PbZrBa₂O₆ (Fm3̄m, No. 225); TPSS; atomic volume: 15 Å^3/atom
GeSi9 (R3m), -3% biaxial strain in the (0001) plane; SevenNet-0 (machine-learned potential); atomic volume: 20 Å^3/atom
SnTi₂Ba₃O₉ (Cmm2, No. 35), uniaxial [010] strain of +1.2%; SevenNet-l3i5 (machine-learned potential); atomic volume: 14 Å^3/atom
ordered K₂Zn₀.₅Hg₀.₅Cl₄ (Pm, No. 6); SevenNet-l3i5 (machine-learned potential); atomic volume: 32 Å^3/atom
Fe₂Co (Fmmm, No. 69), -1% equibiaxial strain in (001); DFT-PBE; atomic volume: 11 Å^3/atom
rock-salt ZrC (Fm-3m); DFT (LDA); atomic volume: 12 Å^3/atom; vs observed: volume = 12.98 Å³/atom (298 K, diffraction)
Al2B3N4As (Cm); DFT-PBEsol; atomic volume: 9 Å^3/atom
Ti2SiGe (P-6m2), -0.8% biaxial strain in the (0001) plane; DFT-r2SCAN; atomic volume: 17 Å^3/atom
TiHI (P6₃/mmc, No. 194); DFT-PBEsol; atomic volume: 24 Å^3/atom
ScGe2SbTe5 (P3m1), +0.5% biaxial strain in the (10-10) plane; rev-vdW-DF2; atomic volume: 29 Å^3/atom
Pd2Ni3 (R-3m); MACE-MPA-0 (machine-learned potential); atomic volume: 13 Å^3/atom
rutile TiO2 (P42/mnm), -2.4% biaxial strain in the (100) plane; PET-OMAD-S (machine-learned potential); atomic volume: 10 Å^3/atom; vs observed: unstrained TiO2 (P42/mnm): volume = 10.39 Å³/atom (300 K, diffraction)
ordered In₀.₇₅Ga₀.₂₅Se (P3m1, No. 156), +2% equibiaxial strain in (0001); PET-OMAD-S+D3(BJ) (machine-learned potential); atomic volume: 27 Å^3/atom
hcp Ge (P63/mmc); PBE+rVV10L; atomic volume: 19 Å^3/atom; vs observed: Ge (Fd-3m): volume = 22.64 Å³/atom (298 K, diffraction)
In₄CuAg (I422, No. 97); DFT-PBEsol; atomic volume: 20 Å^3/atom
D023 hafnium trialuminide (I4/mmm, No. 139), +2% equibiaxial strain in (110); DFT-PBE; atomic volume: 18 Å^3/atom
NbN (niobium mononitride) (Fm3̄m, No. 225); AM05; atomic volume: 11 Å^3/atom; vs observed: volume = 10.52 Å³/atom (diffraction)
SnHfS₄ (C2/c, No. 15); PET-OMAD-S (machine-learned potential); atomic volume: 24 Å^3/atom
cubic perovskite magnesium metatitanate; SevenNet-l3i5 (machine-learned potential); atomic volume: 11 Å^3/atom; vs observed: MgTiO3 (R-3): volume = 10.25 Å³/atom (diffraction)
Ga5AlAs6 (P3m1); GFN1-xTB (tight binding); atomic volume: 24 Å^3/atom
rock-salt CsF (Fm-3m); DFT-PBEsol; atomic volume: 26 Å^3/atom; vs observed: volume = 27.11 Å³/atom (diffraction)
MoWAl (I4mm, No. 107); DFT-PBEsol; atomic volume: 15 Å^3/atom
TlAlSe2 (I4/mcm), +0.75% biaxial strain in the (100) plane; DFT-PBEsol; atomic volume: 25 Å^3/atom
bcc gold; AM05; atomic volume: 17 Å^3/atom; vs observed: Au (Fm-3m): volume = 16.88 Å³/atom (293 K, diffraction)